Calculated properties

* Y2Ag3In [Fmmm]: r2SCAN meta-GGA volume per atom 22.6 A^3/atom
* hexagonal MoIr$_{5}$ [P$\bar{6}$2m]: r2SCAN meta-GGA volume per atom 14.3 A^3/atom
* hexagonal BaIn$_{2}$Sn$_{3}$ [P6/mmm]: r2SCAN meta-GGA volume per atom 31.4 A^3/atom
* monoclinic La$_{4}$B$_{6}$O$_{15}$ [C2/c]: r2SCAN meta-GGA volume per atom 10.7 A^3/atom
* NaAuI2 [R-3m]: r2SCAN+rVV10 volume per atom 39.2 A^3/atom
* cubic ScRuPdSn [F$\bar{4}$3m]: r2SCAN meta-GGA volume per atom 16.8 A^3/atom
* orthorhombic Cu$_{2}$MgO$_{4}$ [Pbcm]: r2SCAN meta-GGA volume per atom 9.7 A^3/atom
* rhombohedral Ag$_{2}$MgMnCl$_{6}$ [R3]: r2SCAN+U volume per atom 22.1 A^3/atom
* HgMnGeS3 [Cmcm]: r2SCAN meta-GGA volume per atom 20.5 A^3/atom
* CuCoAlO4 [P4_122]: r2SCAN+U volume per atom 9.8 A^3/atom
* orthorhombic Rb$_{2}$GdCl$_{5}$ [Pnma]: r2SCAN+rVV10 volume per atom 28.4 A^3/atom
* monoclinic Ti$_{4}$V$_{2}$Ge$_{3}$C$_{3}$ [C2/c]: r2SCAN meta-GGA volume per atom 12.7 A^3/atom
* monoclinic Rb$_{2}$MgZn$_{2}$S$_{4}$ [C2/m]: r2SCAN meta-GGA volume per atom 23.5 A^3/atom
* orthorhombic Sr$_{2}$MgCu$_{2}$Zn [Ibam]: r2SCAN meta-GGA volume per atom 24.8 A^3/atom
* trigonal Cu$_{2}$FeF$_{9}$ [P$\bar{3}$m1]: r2SCAN+U volume per atom 13.3 A^3/atom
* hexagonal MgFe$_{6}$Sn$_{6}$ [P6/mmm]: r2SCAN meta-GGA volume per atom 17.2 A^3/atom
* monoclinic CaSnS$_{3}$ [P2$_{1}$/c]: r2SCAN+rVV10 volume per atom 25.9 A^3/atom
* triclinic SbBO$_{3}$ [P$\bar{1}$]: r2SCAN+rVV10 volume per atom 13.0 A^3/atom
* orthorhombic Co$_{5}$Ru [Amm2]: r2SCAN meta-GGA volume per atom 11.3 A^3/atom
* theta-CuGa$_{2}$: r2SCAN meta-GGA volume per atom 15.2 A^3/atom [measured: volume 15.59 Å³/atom (diffraction)]
* Ti2NiIr [Fm-3m]: r2SCAN meta-GGA volume per atom 14.2 A^3/atom
* monoclinic RuSbS [P2$_{1}$/c]: r2SCAN meta-GGA volume per atom 18.5 A^3/atom
* LaPt3Ga5 [Pnma]: r2SCAN meta-GGA volume per atom 17.8 A^3/atom
* Ba2BeNpS5 [Cmc21]: r2SCAN+rVV10 volume per atom 25.4 A^3/atom